Computed values

When Mg2Al5 [I4/mmm] is calculated with GGA-PBEsol, the density of states N(E) averaged over approximately E_F ± 0.4 eV is 0.376 states/eV per atom.

We ran GGA-PBE on neutral Vac_Ba in BaSnO3 [Cmmm] (under -1.2% of biaxial strain in the (110) plane, 30-atom cell, from the pure elements) and found that its E_f is 8.6 eV.

We ran GGA-PBEsol on a (010) slab of In2Ga [Fmmm] (7.2 Å film) and found that its γ_surf is 0.4 J/m2.

When La2Zr2O7 [Fd-3m] is calculated with revPBE (remark: doubtful: it includes the strain energy of another functional's geometry), the enthalpy of formation is -3.5 eV per atom. When it is measured, the formation enthalpy is -4102 kJ/mol (powder, 298 K, high-temperature oxide melt drop solution calorimetry).